Simulation summary

Cd3SSeTe(10-10) (P6_3mc), film thickness 3.8 Å / DFT-HSE06 / electron affinity (EA) 3.44 eV
potassium manganate(VII) (Pnma), (001) facet, film thickness 11.1 Å / HISS (remark: doubtful: it includes the strain energy of another functional's geometry) / surface energy per unit area 0.12 J/m^2
BaCu3S3 (Pm-3n), neutral Cu_S, relative to the pure elements, supercell of 28 atoms / MACE-MPA-0 (machine-learned potential) / energy of formation 2.27 eV
ScRu6P4 (P-6m2) / DFT-r2SCAN / unit cell dimension a 6.887 angstrom / cell length c 3.651 angstrom [measured: a = 6.9, c = 3.625 Å (single crystal, single-crystal X-ray diffraction)]
Ti3TaAl2N2 (P3m1), O substituting for N (next to 3 Ta and 3 Ti), 1 in 8 / DFT-r2SCAN / unit cell dimension a 2.969 angstrom / cell length c 13.85 angstrom / average bond length at the dopant site (6 nearest neighbors) 2.172 angstrom / volume change per atom -0.210 %
LaScCu4 (Cmmm), Ni_Cu, 1 in every 16 substituted / DFT-r2SCAN / unit cell dimension a 4.232 angstrom / b-axis lattice constant 7.334 angstrom / cell length c 6.923 angstrom / average bond length at the dopant site (7 nearest neighbors) 2.627 angstrom / volume change per atom -0.439 %
Sc5RuAu4(110) (P4/mmm), film thickness 9.3 Å / DFT-PBEsol / calculated energy gap 0.00 eV
CaLa2In9 (P4/mmm), neutral V_In (site 2 of 4), relative to the pure elements, supercell of 24 atoms / r2SCAN+SOC (remark: doubtful: it includes the strain energy of another functional's geometry) / energy of formation 1.38 eV
Cr5B6 (Cmmm), Mn_Cr (site 2 of 3), 1 in every 20 substituted / MACE-MPA-0 (machine-learned potential) / energy of substitution 0.10 eV
Ca3Cu2Al7(100) (C2/m), film thickness 4.5 Å / SG4 (remark: doubtful: it includes the strain energy of another functional's geometry) / surface energy per unit area 1.17 J/m^2
Ag2AuVSe4 (P-42m) / DFT-r2SCAN / directional harmonic mean hole mass ⟨1/mh*⟩⁻¹ 0.537 m₀
Mg3Y3IrAgCu (P3), neutral Ag-on-Mg antisite, 27-atom cell / r2SCAN+SOC / N(E) within ~0.4 eV of EF 0.691 states/eV per atom